Computed values

compound  space group  system  functional  remark  result  experimental value
InSb2Se4  Cm, monoclinic  atomic ordering with R3m symmetry  OFR2  -  density of states within about 0.4 eV of the Fermi level 0.382 states/eV per atom  -
Al3B4N7  R3m, rhombohedral  [11-20] axis strained uniaxially by +1%  DFT (PBEsol)  -  electron effective mass 0.42 m_e  -
Ca2Si3O8  C2/m, monoclinic  biaxial ε_∥ = -0.5%, (001) plane  r2SCAN meta-GGA  -  volume 10.4 Å³/atom  -
Na4SO5  I4, tetragonal  -  EV93  -  electron effective mass 0.57 m_e  -
GaIn2P2As  Immm, orthorhombic  at p = 20 GPa  DFT (PBEsol)  doubtful  extinction coefficient at 589 nm 2.061  -
MnPd2In  Fm-3m  +2% biaxial strain in the (001) plane  HSE06 hybrid DFT  -  density of states within about 0.2 eV of the Fermi level 0.347 states/eV per atom; spin polarisation near the Fermi level -18.73 %; largest spin moment on one atom 4.483 μB  unstrained MnPd2In (cubic, Fm-3m): ordered moment = 4.3 μB (for Mn, 4.2 K)
FePd7  Fm-3m  -  SevenNet-0 (machine-learned potential)  -  shear modulus (Hill average) 41.40 GPa; Young's modulus (Hill average) 114.6 GPa; elastic constant C11 189.1 GPa; elastic constant C12 152.1 GPa; elastic constant C44 70.41 GPa; Poisson's ratio (Hill average) 0.384  -
MgSi2  P42/mnm, tetragonal  -  r2SCAN+rVV10  -  density of states within about 0.2 eV of the Fermi level 0.327 states/eV per atom  -
carbon dioxide phase I  -  at p = 1 GPa  HSE06+D3  -  volume 13.9 Å³/atom  CO2 (Pa-3) at ambient pressure: volume = 14.82 Å³/atom (150 K, diffraction)
TaNi7  Fm-3m  +3% uniaxial strain along [110]  r2SCAN-L  -  magnetic moment 0.24 μB/atom  -
La4H11F  Cm, monoclinic  -  r2SCAN meta-GGA  -  volume 12.4 Å³/atom  -
anatase TiO2  I41/amd  +2% biaxial strain in the (001) plane  PET-OMat-S (machine-learned potential)  -  volume 11.9 Å³/atom  unstrained TiO2 (I41/amd): volume = 12.01 Å³/atom (diffraction)
Ga2NiCo  P4/mmm, tetragonal  P4/mmm site ordering, fraction of unlike pairs = 11%  DFT (PBEsol)  -  volume 11.7 Å³/atom  -
Zn2BaO3  Immm, orthorhombic  -  DFT-LDA  -  electron effective mass 0.31 m_e  -
ReUB3  P63/mmc, hexagonal  (0001) plane strained biaxially by +3.6%, remaining dimensions unchanged  SevenNet-l3i5 (machine-learned potential)  -  lowest optical phonon at the zone centre (negative if imaginary) 87.40 cm⁻¹  -
Pd12Hf2TiSc  I4/mmm, tetragonal  -  WC  -  calculated band gap 0.00 eV  -
Cr5CuSe8  F-43m, cubic  -  DFT (PBEsol)  -  lattice constant a 10.33 Å; density 5.753 g/cm³; mean distance to the nearest neighbour 2.411 Å  -
Zn4SSeTe2  C2/m  -  SevenNet-0 (machine-learned potential)  -  lowest optical phonon at the zone centre (negative if imaginary) -115.2 cm⁻¹  -
CdSr2SeO6  Fm-3m, cubic  -  BEEF-vdW  -  formation energy -1.73 eV/atom  -
NbW  R-3m, rhombohedral  -  r2SCAN meta-GGA  -  density of states within about 0.2 eV of the Fermi level 1.063 states/eV per atom; mean Fermi velocity 5.128 10⁵ m/s; energy relative to the Cmme structure 477.3 meV/atom  -
TaSrO3  I4/mcm, tetragonal  -  r2SCAN meta-GGA  -  density of states within about 0.2 eV of the Fermi level 0.236 states/eV per atom  -
Ag2POF5  Imm2, orthorhombic  -  HSE06 hybrid DFT  -  density 3.941 g/cm³; mean distance to the nearest neighbour 1.754 Å; lattice constant b 7.783 Å; mean distance from the P site to its 6 nearest neighbours 1.642 Å  -
BBO (BaB2O4)  R3c, rhombohedral  [0001] axis strained uniaxially by -2%  r2SCAN meta-GGA  -  energy relative to the unstrained cell 0.876 meV/atom; uniaxial stress, positive in tension -1.046 GPa  -
beta-tungsten monoboride  -  uniaxial ε_[010] = +1.6%, ε_⊥ = 0  PET-OMat-S (machine-learned potential)  -  energy relative to the unstrained cell 3.868 meV/atom; uniaxial stress, positive in tension 7.180 GPa  -